Calculated properties

Within DFT-r2SCAN, LuSeCl (space group Pmmn, No. 59) is found to have a formation energy from the elements of -2.3 eV atom⁻¹.
SnICl (space group Pnma, No. 62) was studied in r²SCAN+rVV10, where its average volume per atom equals 30 Å³ per atom.
Within DFT-PBE, half-Heusler MgPdSb is found to have a net magnetic moment μ of 0.0 Bohr magnetons per atom.
zinc blende cuprous iodide was studied in DFT-r2SCAN, where its r2SCAN-calculated ε_inf equals 5.76. Experimentally, CuI (F-43m) has an electronic permittivity of 5.5 (zincblende).
YRh2P2 (space group I4/mmm) was studied in DFT-r2SCAN, where its calculated energy band gap equals 0.0 eV.
Rb₄Pb₃P₄S₁₅ (space group P1, No. 1) was studied in DFT-PBEsol, where its average volume per atom equals 27 Å³ per atom.
Within HSEsol, rubidium bismuth sulfide (RbBiS₂) (space group R3̄m, No. 166) is found to have a net magnetic moment μ of 0.0 Bohr magnetons per atom.
A-site-ordered perovskite NaCu₃Ru₄O₁₂ was studied in DFT-r2SCAN, where its formation energy from the elements equals -1.1 eV atom⁻¹.
Within DFT-PBE, α-CsCrCl3 (space group P63/mmc) is found to have an average volume per atom of 29 Å³ per atom. When CsCrCl3 (P63mc) is measured, the volume is 28.38 Å³/atom (diffraction).
NiMoO4 (space group I41md) was studied in r²SCAN+U, where its net magnetic moment μ equals 0.3 Bohr magnetons per atom.
lanthanum manganese copper germanide (LaMnCuGe₂) (space group Cccm, No. 66) was studied in DFT-r2SCAN, where its formation energy from the elements equals -0.6 eV atom⁻¹.
Within DFT-r2SCAN, Pd₂AuHg intermetallic (space group Fm3̄m, No. 225) is found to have a formation energy from the elements of -0.2 eV atom⁻¹.
thorium rhenium silicide (ThRe₂Si₂) (space group I4/mmm, No. 139) was studied in DFT-r2SCAN, where its crystal density equals 12.32 g/cc, its energy relative to competing phases equals 94 meV/atom, its cohesive energy E_c equals 6.59 eV atom⁻¹ and its total density of states (TDOS) at E_F equals 0.90 per eV per atom.
Within DFT-r2SCAN, potassium lanthanum copper selenide (KLa₂CuSe₆) (space group C2/c, No. 15) is found to have a net magnetic moment μ of 0.0 Bohr magnetons per atom.
Within r²SCAN+rVV10, LiMnGeF7 (space group P3) is found to have an average volume per atom of 11 Å³ per atom.
Ra2AcBiO6 (space group Fm-3m) was studied in DFT-HSE06, where its calculated smallest direct gap equals 3.84 eV.